DFT results

## Ge11C (#5)
r²SCAN results
volume: 19 Å³ per atom

## SnScBa2O6 (#225), neutral H(i), 30-atom supercell
r2SCAN+SOC results
density of states within about 0.4 eV of the Fermi level: 0.594 states/eV per atom

## K3Cl2I(11-20) slab (#164), 11.4 Å slab
PBEsol results
theoretical band gap: 3.7 eV

## In2PtSc (#63)
PBEsol results
elastic Debye temperature: 223.6 K

## InPt2U2(100) slab (#127), 7.7 Å slab
PBEsol+SOC results
remark: not the ground state
net moment: 0.8 μB per atom

## SbS2 (C2/m), sheet, 1 layer
rVV10 results
ionization potential: 5.6 eV

## CsFeI4 (P21/c)
r²SCAN results
remark: not the ground state
lattice constant a: 7.401 Å
lattice constant b: 18.66 Å
lattice constant c: 8.451 Å
β of the conventional cell: 107.7 °
experiment: a = 7.281, b = 17.96, c = 8.248 Å (crystal structure determination, on the paper's own axes)

## Au2Pt3 (#164), Ag(Au), 1 out of 14
r²SCAN results
density of states within about 0.4 eV of the Fermi level: 0.871 states/eV per atom

## NiPt2Fe (#119)
PET-OMat-S (machine-learned potential) results
shear modulus (Hill average): 92.38 GPa
Young's modulus (Hill average): 240.8 GPa
elastic constant C11: 269.5 GPa
elastic constant C12: 178.0 GPa
elastic constant C13: 158.0 GPa
elastic constant C33: 313.2 GPa

## V2CrMn (Fm-3m)
r²SCAN results
density of states within about 0.4 eV of the Fermi level: 0.632 states/eV per atom

## PdSc3O(100) slab (#140), 6.0 Å slab
r²SCAN results
surface energy: 1.4 J/m²

## Sn2Rh(110) slab (#225), 11.2 Å slab
HSE06 results
work function: 4.5 eV

## Au2RhSc (#123), Zr(Sc), 1 out of 8
r2SCAN+SOC results
density of states within about 0.4 eV of the Fermi level: 0.233 states/eV per atom

## δ′-NbN (P63/mmc), Pb substituting for Nb, 1 in 18
optB88-vdW results
density of states within about 0.4 eV of the Fermi level: 0.261 states/eV per atom

## CuBa2LiP2(11-20) slab (#187), 8.6 Å slab
WC results
ionization potential: 2.5 eV

## CuMnTe2 (P-4m2), neutral Cu interstitial, 32-atom cell, from the pure elements
MACE-MPA-0 (machine-learned potential) results
defect formation energy: 0.2 eV

## CoYb3(100) slab (#62), 10.7 Å slab
r²SCAN results
remark: doubtful
density of states within about 0.2 eV of the Fermi level: 7.435 states/eV per atom

## NiCuYBaO5 (#99), Ag(Cu), 1 out of 4
PBEsol+DMFT results
largest lasting moment of a d shell in the paramagnet: 1.418 μB
largest instantaneous moment of a d shell: 1.680 μB

## Ag6GeSO8 (I41/amd)
HSE06 results
theoretical band gap: 0.8 eV

## chalcopyrite silver aluminium sulfide (#122), Pd(Al), 1 out of 8
r²SCAN results
substitution energy: 4.3 eV

## Zn5NiSc6(010) slab (#65), 6.9 Å slab
r²SCAN results
mean distance to the nearest neighbour: 2.807 Å
distance between the film's outermost nuclei: 4.732 Å
shortest distance between two atoms: 2.786 Å

## Cu2SnTe3 (Imm2), (010) surface, 12.9 Å film
PBEsol results
remark: doubtful
work function: 4.5 eV

## ScAlTe3 (R-3)
r²SCAN results
volume: 29 Å³ per atom

## Ba2LiNaH6 (#123), Cd(Na), 1 out of 4
HSE06 results
substitution energy: 1.7 eV